PBEsol gives MnAu9Pt2 (space group P4/mmm, No. 123) a volume per atom of 16.4 Å³ per atom.

HSE06 predicts that InGaPAs (space group Pmm2, No. 25) ((001) biaxial strain, ε = +0.8%) has a volume per atom of 24.4 Å³ per atom.

N12 predicts that tetragonal strontium stannate has a volume per atom of 13.1 Å³ per atom. Measurements on SrSnO3 (Pnma) find a volume of 13.13 Å³/atom (diffraction).

MACE-MPA-0 (machine-learned potential) predicts that Co2B (dicobalt boride) (space group I4/mcm, No. 140) (under an applied pressure of 2.5 GPa) has a volume per atom of 8.5 Å³ per atom. Experiment gives Co2B (I4/mcm) at ambient pressure a volume of 8.85 Å³/atom (diffraction).